Simulation summary

HSE12 run on orthorhombic RhTi₂ (Cmcm) finished: DOS within ~0.4 eV of EF = 0.489 states/eV per atom
LDA run on Cu4HfZrSe6 (Pm) (remark: doubtful: it includes the strain energy of another functional's geometry) finished: ΔHf = -0.7 eV/atom
PBEsol run on face-centered cubic elemental rhodium, Sn substitutional (Sn_Rh), 1 in 27 finished: ΔE_sub = -0.6 eV
MACE-MPA-0 (machine-learned potential) run on monoclinic Au₂InNi₂ (C2/c), Pb replacing In (Pb_In), 1 in 6 finished: ΔE_sub = 0.8 eV
r²SCAN run on monoclinic Hf₃N₇Zr₄ (C2/m), neutral interstitial C atom (Cᵢ), 42-atom cell finished: maximum atomic displacement in the host lattice = 1.288 Å
vdW-DF2 run on orthorhombic CuHfTe₂Ti₅ (Amm2) (remark: doubtful: it includes the strain energy of another functional's geometry) finished: ΔHf = -0.1 eV/atom
PBEsol run on Tl6SI4 (P4/mnc), neutral Tl vacancy (site 2 of 2), 44-atom cell, from the pure elements finished: formation energy E_f = 1.6 eV
HSEsol run on tetragonal MgTe (magnesium telluride) (P4₂/mnm), (100)-oriented surface, 7.8 Å film finished: calculated band gap = 3.5 eV [measured: bulk MgTe (F-43m): band gap 3.67 eV (2 K)]
r²SCAN run on monoclinic HgS₂Se₂Zn₃ (C2) (remark: doubtful: it includes the strain energy of another functional's geometry) finished: Hg₂SSe–Zn₂SSe mixing energy (I-42d endmembers as reference) = 9.887 meV atom⁻¹
vdW-DF-cx run on tetragonal Ir (iridium) (I4/mmm), Re substitutional (Re_Ir), 1 in 36 finished: DOS within ~0.4 eV of EF = 0.939 states/eV per atom
HSE06 run on tetragonal Cd₂P₂Ra (100) (I4/mmm), 8.5 Å film finished: calculated smallest direct gap = 0.461 eV
r²SCAN run on tetragonal Al₂BaTe₄ (101) (P4/nbm), 7.8 Å film finished: ionization potential (IP) = 5.5 eV